First-principles data

Compound, Symmetry, System, experimental value, Theory, Remark, Calculated minimum direct energy gap [eV]
SnSi4C5, I-4m2, +1.5% biaxial strain in the (001) plane, -, DFT-PBE, -, 1.192
orthorhombic MgZn2O3, Cmc2_1, -, "MgZn2O3 (alloy, P63mc): band gap 3.99 eV (film, optical transmission)", HSE06@PBE, -, 3.205
h-BN, P6_3/mmc, under biaxial strain of +0.5% in the (0001) plane, "BN (hexagonal layered, P63/mmc): smallest direct gap 6.36 eV (film, 300 K, photocurrent excitation spectroscopy)", GW (G₀W₀@PBE), -, 4.877
rhombohedral ordered BaS0.5Te0.5, R-3m, -, -, GW (G₀W₀@PBE), -, 3.090
half-Heusler TiPtGe, F-43m, -1% biaxial strain in the (111) plane, -, DFT-HSE06, -, 2.572
orthorhombic YSc2InN4, Pmm2, under biaxial strain of -2% in the (001) plane, -, DFT-r2SCAN, -, 1.026
6H-CdI2, P-3m1, -, "CdI2 (P63mc): smallest direct gap 3.8 eV (at an unstated temperature, by optical reflectivity, on a single crystal)", DFT-r2SCAN, -, 2.723
zinc-blende AlP, F-43m, +1.6% biaxial (110) strain at constant perpendicular cell length, unstrained AlP (F-43m): smallest direct gap 3.62 eV (experimental value from Madelung's handbook), GW (G₀W₀@LDA), -, 3.438
trigonal InAlPAs, P3m1, under biaxial strain of -1% in the (0001) plane, -, GW (G₀W₀@PBE), -, 1.980
Y2Al2BN5, R3m, on the lattice of Sc2Al2BN5, -, vdW-DF-cx, -, 1.830
trigonal Hf2ZrTiSe8, P-3m1, under biaxial strain of +1.2% in the (0001) plane, -, r2SCAN+D3(BJ), -, 0.357
CdZrCSe, P3m1, +1% uniaxial strain along [0001], -, DFT-HSE06, -, 1.714
monoclinic Pb2SbTaS6, C2/m, -, -, PBE0, -, 1.575
monoclinic PdP2, C2/c, -, -, DFT-HSE06, doubtful, 1.380
tetragonal CdSn3O4, P4mm, -, -, revPBE, -, 1.284
monoclinic SiO2, C2/c, "-2.25% [100] uniaxial strain, lateral dimensions fixed", "unstrained SiO2 (P42/mnm): optical gap 8.75 eV (single crystal, 290 K, optical absorption threshold)", HSE06@PBE, -, 7.736